crystal & space group & case & functional & result & measured \\
\hline
Ag2CuFeO4 & P2/m & - & r²SCAN+U & calculated minimum vertical gap between the valence and conduction bands 0.57 eV & - \\
CaPtO3 & R-3 & - & r²SCAN+U & calculated minimum vertical gap between the valence and conduction bands 2.12 eV & - \\
SrCaI$_3$ & Cmc2$_1$ & - & hybrid DFT (HSE06) & calculated minimum vertical gap between the valence and conduction bands 1.25 eV & - \\
MoSI & F$\bar{4}$3m & - & HSEsol & calculated minimum vertical gap between the valence and conduction bands 1.94 eV; calculated band gap including spin-orbit coupling 1.68 eV; crystallographic density D$_x$ 6.28 g/cm³; formation energy with respect to competing phases -6 meV per atom & - \\
BeCO$_3$ & P3$_1$21 & - & r²SCAN0 & calculated minimum vertical gap between the valence and conduction bands 9.58 eV; crystallographic density D$_x$ 2.69 g/cm³; formation energy with respect to competing phases 33 meV per atom & - \\
ZnGaAsTe & R3m & - & hybrid DFT (HSE06) & calculated minimum vertical gap between the valence and conduction bands 0.79 eV & - \\
Rb$_2$PtI$_4$ & P4/mmm & - & hybrid DFT (HSE06) & calculated minimum vertical gap between the valence and conduction bands 2.37 eV & - \\
CaCu$_2$S$_2$ & P$\bar{3}$m1 & - & hybrid DFT (HSE06) & calculated minimum vertical gap between the valence and conduction bands 1.49 eV; crystallographic density D$_x$ 4.34 g/cm³; formation energy with respect to competing phases 22 meV per atom & - \\
Zn2GaGe2As5 & C2 & - & hybrid DFT (HSE06) & calculated minimum vertical gap between the valence and conduction bands 1.01 eV & - \\
AgHTeO$_3$ & P2$_1$ & - & r²SCANh & calculated minimum vertical gap between the valence and conduction bands 3.54 eV; crystallographic density D$_x$ 5.43 g/cm³; formation energy with respect to competing phases 76 meV per atom & - \\
Cu$_3$SbI$_6$ & P31m & - & hybrid DFT (HSE06) & calculated minimum vertical gap between the valence and conduction bands 2.23 eV & - \\
In$_2$AlIrS$_6$ & R3 & - & r²SCANh & calculated minimum vertical gap between the valence and conduction bands 2.36 eV; calculated band gap including spin-orbit coupling 2.21 eV; crystallographic density D$_x$ 5.51 g/cm³; formation energy with respect to competing phases 45 meV per atom & - \\
elpasolite Cs$_2$KAlF$_6$ & - & - & DFT (r2SCAN) & calculated minimum vertical gap between the valence and conduction bands 7.97 eV & - \\
KRuO$_3$ & P6$_3$/mmc & - & r²SCANh & calculated minimum vertical gap between the valence and conduction bands 2.26 eV; crystallographic density D$_x$ 4.11 g/cm³ & - \\
LiAuO$_2$ & C2/m & - & hybrid DFT (HSE06) & calculated minimum vertical gap between the valence and conduction bands 3.36 eV & - \\
Pb$_8$Fe$_3$F$_{24}$ & P$\bar{1}$ & - & r²SCAN+U & calculated minimum vertical gap between the valence and conduction bands 2.78 eV & - \\
La$_3$MgAlS$_7$ & P6$_3$ & spin-paired calculation & hybrid DFT (HSE06) & calculated minimum vertical gap between the valence and conduction bands 3.64 eV; crystallographic density D$_x$ 4.16 g/cm³ & - \\
MgMnP$_2$O$_6$ & P312 & - & r²SCAN+U & calculated minimum vertical gap between the valence and conduction bands 4.73 eV & - \\
RhTeI & P3m1 & - & hybrid DFT (HSE06) & calculated minimum vertical gap between the valence and conduction bands 1.35 eV & - \\
ScInTe$_3$ & Fddd & - & hybrid DFT (HSE06) & calculated minimum vertical gap between the valence and conduction bands 0.74 eV & - \\
AlSI & Pca2$_1$ & - & hybrid DFT (HSE06) & calculated minimum vertical gap between the valence and conduction bands 4.21 eV & - \\
Na2O6RhTi & R3 & - & DFT (r2SCAN) & calculated minimum vertical gap between the valence and conduction bands 0.97 eV & - \\
Cs$_5$S$_2$Cl & Pna2$_1$ & - & hybrid DFT (HSE06) & calculated minimum vertical gap between the valence and conduction bands 2.79 eV & - \\
BaSiB$_2$O$_6$ & Cc & - & DFT (r2SCAN) & calculated minimum vertical gap between the valence and conduction bands 6.72 eV & - \\
InBF$_4$ & I4$_1$/a & - & DFT (PBE) & calculated minimum vertical gap between the valence and conduction bands 4.72 eV & - \\
2H delafossite CuAlO$_2$ & - & - & DFT (PBE) & calculated minimum vertical gap between the valence and conduction bands 2.56 eV & - \\
HgHf(BO$_3$)$_2$ & R$\bar{3}$ & - & r²SCANh & calculated minimum vertical gap between the valence and conduction bands 4.55 eV; crystallographic density D$_x$ 7.39 g/cm³; formation energy with respect to competing phases 19 meV per atom & - \\
Cu$_4$TiO$_4$ & Immm & - & hybrid DFT (HSE06) & calculated minimum vertical gap between the valence and conduction bands 1.76 eV; crystallographic density D$_x$ 5.54 g/cm³ & - \\
K$_3$P$_7$S$_{19}$ & P1 & - & hybrid DFT (HSE06) & calculated minimum vertical gap between the valence and conduction bands 2.77 eV & - \\
Pd$_3$SeS$_3$Cl$_2$ & Cm & - & r²SCAN+rVV10 & calculated minimum vertical gap between the valence and conduction bands 0.90 eV & - \\
α-PbCl$_2$ & - & - & DFT (PBE) & calculated minimum vertical gap between the valence and conduction bands 3.89 eV & band gap = 4.86 eV (probably a direct gap, at an unstated temperature, from optical spectra, on microcrystals embedded in NaCl) \\
NaBeF3 & Pm-3m & - & hybrid DFT (HSE06) & calculated minimum vertical gap between the valence and conduction bands 10.86 eV & - \\